Calculated properties

At the PBE0-1/3 level, ErSeBr (space group Pmmn) (remark: not the ground state) shows a net magnetization of 1.00 μB/atom.
According to DFT (LDA), BaIn4GeSi2 (space group P4/mmm, #123) has a cell volume per atom of 24.4 A^3/atom.
At the PET-MAD-S 1.6 (machine-learned potential) level, Hg5S2Se2Te (space group C2/m) shows a cell volume per atom of 24.2 A^3/atom.
At the HISS level, Mn2In3 (space group P4/m, #83) (remark: not the ground state) shows a net magnetization of 1.75 μB/atom.
According to r2SCAN+SOC, Zr2TiCo2Si3 (space group Cmc2_1, #36) ((001)-plane biaxial strain: +2%, cell clamped out of plane) has a calculated bandgap of 0.00 eV.
At the DFT (PBEsol) level, Ag4AuSnSb2 (space group P-4m2, #115) shows a formation energy from the elements of 0.04 eV/atom.
At the HSE06+D3 level, C9H7N3OS (space group P-1, #2) shows a cell volume per atom of 10.7 A^3/atom. Experimentally, it has a volume of 10.97 Å³/atom (298 K, diffraction).
According to DFT (PBEsol), Mn2Hg2SeTe3 (space group Cm, #8) (remark: doubtful: it relaxed to a cell whose proportions differ from the given one's by over 8%) has a cell volume per atom of 30.8 A^3/atom.
At the HISS level, LuAlC (space group Cmcm) shows an average DOS within approximately ±0.2 eV of the Fermi level of 0.071 states/eV per atom.
According to Stillinger-Weber (force field), Cd3ZnS2Te2 (space group Pmm2, #25) (remark: without LO-TO splitting) has a highest phonon wavenumber at q = 0 (without LO–TO splitting) of 409 cm-1.
At the GW (G₀W₀@r2SCAN) level, Pb2ZrSnO6 (space group Pmm2) (+2% biaxial strain in the (001) plane) shows a calculated lowest direct bandgap of 3.767 eV.
According to mBEEF, YCu2Ni2In (space group P-4m2, #115) has an average DOS within approximately ±0.4 eV of the Fermi level of 0.629 states/eV per atom.
At the rev-vdW-DF2 level, La2GeCl2 (space group R-3m, #166) (under biaxial strain of +0.8% in the (0001) plane) shows a cell volume per atom of 30.6 A^3/atom.
At the SOGGA level, TaNbVO6 (space group Cm, #8) (UUD spin structure) shows a net magnetization of 0.11 μB/atom.
According to HSE06+D3, β-acetonitrile (C2H3N) (space group Cmc2_1, #36) (+3% axial strain in the [010] direction) has a b lattice parameter of 5.355 angstrom, a c-axis lattice parameter of 7.697 angstrom, a density ρ of 1.113 g/cm^3, an avg. NN distance rNN of 1.112 angstrom, a minimum distance from C to its nearest neighbors of 1.091 angstrom and a longest C bond length in the first coordination shell of 1.155 angstrom. Measurements on C2H3N (Cmc21) find a = 6.187, b = 5.282, c = 7.887 Å (206 K, diffraction, on the paper's own axes).
According to DFT (PBEsol), NiCuAl4 (space group C2/m, #12) has an average DOS within approximately ±0.2 eV of the Fermi level of 0.414 states/eV per atom.